Calculated properties

When TaNb3C4 in Pmmm (+3% uniaxial strain along [001]) is calculated with GGA-PBE, the density of states within about 0.2 eV of the Fermi level is 0.352 states/eV per atom.
In the lab, InMnNi2 (Fm-3m) shows an ordered moment of 3.7 μB (for Mn, 15 K, XMCD). When Heusler InMnNi2 is calculated with r²SCAN, the density of states within about 0.2 eV of the Fermi level is 0.722 states/eV per atom, the mean Fermi velocity is 4.303 10⁵ m/s, the spin polarisation near the Fermi level is -52.06 % and the largest spin moment on one atom is 3.812 μB.
When NbTaHf2C4 in C2/m, monoclinic ((001)-plane biaxial strain: -1.5%) is calculated with GGA-PBEsol, the density of states within about 0.2 eV of the Fermi level is 0.281 states/eV per atom, the energy relative to the unstrained cell is 11.37 meV/atom and the mean in-plane stress, positive in tension is -10.76 GPa.
We ran LDA (VWN) on Pt2Si in P-62m (+2.4% uniaxial strain along [0001]) and found that its density of states within about 0.2 eV of the Fermi level is 0.215 states/eV per atom.
We ran rev-vdW-DF2 on Ti2Zr3N5 in C2/m, monoclinic (-4.5% biaxial (100) strain at constant perpendicular cell length) and found that its density of states within about 0.2 eV of the Fermi level is 0.353 states/eV per atom.
When Sn4PdAu3 in P-3m1, trigonal is calculated with rSCAN, the density of states within about 0.2 eV of the Fermi level is 0.304 states/eV per atom.
We ran PBE+D3 on HgPbSSe in Pmm2, orthorhombic (under 6 GPa pressure) and found that its density of states within about 0.2 eV of the Fermi level is 0.206 states/eV per atom and its mean Fermi velocity is 7.719 10⁵ m/s.
When alpha-tin in Fd-3m, cubic ((111)-plane biaxial strain: -1%) is calculated with RPBE, the density of states within about 0.2 eV of the Fermi level is 0.038 states/eV per atom.
When CuCoHf4 in C2/m, monoclinic (uniaxial strain ∥ [010]: +1.5%) is calculated with GGA-PBE, the density of states within about 0.2 eV of the Fermi level is 0.784 states/eV per atom, the spin polarisation near the Fermi level is 8.48 %, the largest spin moment on one atom is 0.772 μB, the energy relative to the unstrained cell is 1.966 meV/atom and the uniaxial stress, positive in tension is 2.224 GPa.
We ran optB86b-vdW on ZrHfSi2 in P21/m, monoclinic and found that its density of states within about 0.2 eV of the Fermi level is 0.238 states/eV per atom.
We ran r²SCAN on Pt3Cu in Pmmm and found that its density of states within about 0.2 eV of the Fermi level is 1.298 states/eV per atom and its mean Fermi velocity is 2.808 10⁵ m/s.
Experiment gives Ni3Mn (Pm-3m) an ordered moment of 3.18 μB (for Mn, ordered alloy, average Mn moment). When L12 Ni3Mn in Pm-3m, cubic is calculated with LDA (VWN), the density of states within about 0.2 eV of the Fermi level is 1.263 states/eV per atom, the spin polarisation near the Fermi level is 11.66 % and the largest spin moment on one atom is 3.007 μB.
When Re in P63/mmc (+3% uniaxial strain along [0001], other dimensions held) is calculated with GGA-PBEsol, the density of states within about 0.2 eV of the Fermi level is 0.700 states/eV per atom, the mean Fermi velocity is 5.622 10⁵ m/s, the energy relative to the unstrained cell is 26.91 meV/atom and the uniaxial stress, positive in tension is 19.46 GPa.
When SnPbAl2O6 in P4/mmm, tetragonal is calculated with DFT-LDA (remark: doubtful), the density of states within about 0.2 eV of the Fermi level is 0.337 states/eV per atom.
When MoReTe4 in P-6m2 is calculated with optB88-vdW, the density of states within about 0.2 eV of the Fermi level is 0.607 states/eV per atom, the spin polarisation near the Fermi level is 17.21 % and the largest spin moment on one atom is 0.363 μB.
We ran PBE+D3(BJ) on Al5Cu4Ag in C2/m, monoclinic (uniaxial strain ∥ [010]: +1.2%) and found that its density of states within about 0.2 eV of the Fermi level is 0.212 states/eV per atom, its energy relative to the unstrained cell is 0.959 meV/atom and its uniaxial stress, positive in tension is 1.906 GPa.
In the lab, unstrained FeB (Pnma) shows an ordered moment of 1.1 μB (for Fe, 4 K, magnetisation). When iron monoboride (FeB) in Pnma, orthorhombic (uniaxial strain ∥ [100]: -3%) is calculated with GGA-PBE, the density of states within about 0.2 eV of the Fermi level is 0.799 states/eV per atom, the spin polarisation near the Fermi level is -78.81 % and the largest spin moment on one atom is 1.138 μB.
We ran WC on Hf2BO in R-3m and found that its density of states within about 0.2 eV of the Fermi level is 0.306 states/eV per atom and its mean Fermi velocity is 6.521 10⁵ m/s.
We ran PBEsol+D3(BJ) on Ag2CuSn in P21/m (remark: doubtful: the k-mesh, or the interpolation on it, may be too coarse) and found that its density of states within about 0.2 eV of the Fermi level is 0.263 states/eV per atom.
We ran GGA-PBE on SnPb in F-43m, cubic and found that its density of states within about 0.2 eV of the Fermi level is 0.225 states/eV per atom and its mean Fermi velocity is 7.756 10⁵ m/s.
We ran r²SCAN on AlGa in C2/m, monoclinic (remark: doubtful: the k-mesh, or the interpolation on it, may be too coarse) and found that its density of states within about 0.2 eV of the Fermi level is 0.359 states/eV per atom.
When YLa in P-6m2, hexagonal (under 2 GPa pressure) is calculated with GGA-PBE, the density of states within about 0.2 eV of the Fermi level is 1.730 states/eV per atom.
When MoNbN2 in P-3m1, trigonal (under 10 GPa pressure) is calculated with GGA-PBEsol, the density of states within about 0.2 eV of the Fermi level is 0.339 states/eV per atom.
We ran GGA-PBEsol on HfZrTiSe6 in P3m1 and found that its density of states within about 0.2 eV of the Fermi level is 0.482 states/eV per atom.